crystal; symmetry; case; functional; remark; result; measured
CuTe₂I; P2₁/c, monoclinic; under +6.75% shear between [001] and [010]; PBE+D3(BJ); doubtful: it relaxed to a cell whose proportions differ from the given one's by over 8%; "directionally averaged hole effective mass (harmonic mean) 0.464 m_0; ΔE vs. the undeformed cell 6.578 meV per atom; shear stress σs 1.056 GPa"; -
Mg3Sb2; P-3m1; -3% biaxial strain in the (10-10) plane; LAK; -; lowest zone-centre optic mode frequency (negative when imaginary) 37.11 cm-1; -
Zr₃HfO₈; P4̄m2, tetragonal; +1% (001) biaxial strain; PET-OMat-S (machine-learned potential); -; average volume per atom 11.7 Å3/atom; -
CdSnSe₂; P4mm, tetragonal; in the unit cell of CdSnS₂; LDA; -; "density of electronic states g(E) within roughly 0.2 eV on either side of the Fermi level 0.324 states/eV per atom; Fermi-surface average of vF 4.276 10⁵ m/s"; -
Au₂GeO₂; C2/c, monoclinic; -; PBEsol; -; average volume per atom 15.6 Å3/atom; -
hcp cobalt; -; -; r2SCAN; -; average volume per atom 10.6 Å3/atom; volume 11.08 Å³/atom (diffraction)
SnSi₅C₆; P3m1, trigonal; -2% strain applied along the [11̄00] axis; PBEsol; -; calculated band gap 0.25 eV; -
Cu₂In₂S₃Se; C2, monoclinic; -; PET-MAD-S 1.6+D3(BJ) (machine-learned potential); -; "arithmetic mean of the Voigt and Reuss shear moduli 22.72 GPa; modulus of elasticity (Hill average) 61.47 GPa; ν_VRH 0.353; longitudinal sound velocity vl (polycrystalline) 4.425 km s⁻¹; shear sound speed (polycrystalline) 2.109 km s⁻¹; θD^el 253.6 K"; -
Li2ZnAl; Fm-3m; -; PBE; -; average volume per atom 15.1 Å3/atom; -
TaMo4; R-3m; -; PBE; -; density of electronic states g(E) within roughly 0.2 eV on either side of the Fermi level 0.836 states/eV per atom; -
AlBNSb; Cm, monoclinic; -; optB88-vdW; -; average volume per atom 16.1 Å3/atom; -
Hf₃TiN₄; Pm3̄m, cubic; +2% (111) biaxial strain; PBEsol; -; "density of electronic states g(E) within roughly 0.2 eV on either side of the Fermi level 0.371 states/eV per atom; ΔE vs. the undeformed cell 12.48 meV per atom; avg. in-plane stress (+ = tension) 9.455 GPa"; -